{"compound": "stannous bromide", "space_group": "P-3m1", "method": "r2SCAN+rVV10", "density [g/cm³]": 4.57, "cohesive energy [eV/atom]": 2.92, "experiment": "SnBr2 (Pnma): density 4.923 g/cm³, cohesive energy 2.71 eV per atom (heats of formation)"}
{"compound": "P2O3S2", "space_group": "I2_13", "method": "r2SCAN+rVV10", "calculated band gap [eV]": 4.2}
{"compound": "CaNi2Si2", "space_group": "I4/mmm", "method": "phonons alone in r2SCAN, at 300 K", "mean free path of electrons at 300 K in r2SCAN [nm]": 7.9}
{"compound": "TiIrBi", "space_group": "F-43m", "method": "hybrid DFT (HSE06)", "calculated band gap [eV]": 1.4}
{"compound": "BaCaCdBiAs", "space_group": "Cmc21", "method": "hybrid DFT (HSE06)", "formation energy [eV per atom]": -1.0}
{"compound": "LiAsTe2", "space_group": "R-3m", "method": "DFT (r2SCAN)", "magnetic moment [μB per atom]": 0.0}
{"compound": "La4Ge3S12", "space_group": "R3c", "method": "r2SCAN+rVV10", "density [g/cm³]": 4.34, "energy above competing phases [meV/atom]": -5, "cohesive energy [eV/atom]": 5.05, "experiment": "density 4.36 g/cm³ (rhombohedral, hexagonal axes, calculated from X-ray cell)"}
{"compound": "barium samarium tantalate", "space_group": "Pn-3", "method": "hybrid DFT (HSE06)", "remark": "4f levels left out", "calculated band gap [eV]": 5.0}
{"compound": "CsAgTe", "space_group": "P4/nmm", "system": "element: Ag", "method": "PET-OMAD, harmonic (on a structure that the potential relaxed and DFT didn't)", "lowest optical phonon at Γ (negative if imaginary) by a learned potential [cm⁻¹]": 16, "highest phonon at Γ without the LO shift by a learned potential [cm⁻¹]": 114, "lowest phonon among the waves that double the cell (negative if imaginary) by a learned potential [cm⁻¹]": 13, "most imaginary phonon (negative, or 0 if there is none) by a learned potential [cm⁻¹]": 0, "top of the phonon spectrum by a learned potential [cm⁻¹]": 119, "mean phonon frequency by a learned potential [cm⁻¹]": 70}
{"compound": "Co2TaAl", "space_group": "Fm-3m", "method": "DFT (r2SCAN)", "largest atomic moment [μB]": 1.18, "magnetisation [T]": 0.45, "size of the spin polarisation at Fermi level [%]": 100, "lead of parallel spins over the best other order [meV per magnetic atom]": 131, "experiment": "ordered moment 0.75 μB (for Co), saturation moment per atom 0.375 μB"}
{"compound": "2H-gallium(III) arsenide", "method": "r2SCAN+rVV10", "density [g/cm³]": 5.34, "energy above competing phases [meV/atom]": 12, "cohesive energy [eV/atom]": 3.48, "experiment": "GaAs (F-43m): cohesive energy 3.26 eV per atom (printed per chemical bond, four bonds per atom pair); GaAs (zincblende, F-43m): density 5.3 g/cm³ (300 K)"}
{"compound": "ZnHfSe3", "space_group": "Cmc2_1", "method": "a calculation of effective masses (r2SCAN on HSE06+D3's structure, without spin-orbit coupling)", "mean hole mass [mₑ]": 0.89, "density-of-states mass of the electrons [mₑ]": 1.72, "electron mass in the lightest direction [mₑ]": 0.28, "electron mass in the heaviest direction [mₑ]": 3.05, "electrons' distance to the next band at their edge [eV]": 0.34, "density-of-states mass of the holes [mₑ]": 2.01}
{"compound": "CaMn2P2", "space_group": "P-3m1", "method": "DFT (r2SCAN)", "electron effective mass [electron masses]": 1.08}
{"compound": "CuZn3", "space_group": "Cmcm", "method": "PBEsol, at 300 K with vibrations", "volume at 300 K with vibrations by PBEsol [Å³ per atom]": 13.26}
{"compound": "bismuth trichloride", "space_group": "R-3c", "method": "r2SCAN+D4", "electron effective mass [electron masses]": 0.57}
{"compound": "LaRhSi3", "space_group": "I4mm", "method": "phonons alone in r2SCAN, at 300 K", "mean free path of electrons at 300 K in r2SCAN [nm]": 6.4}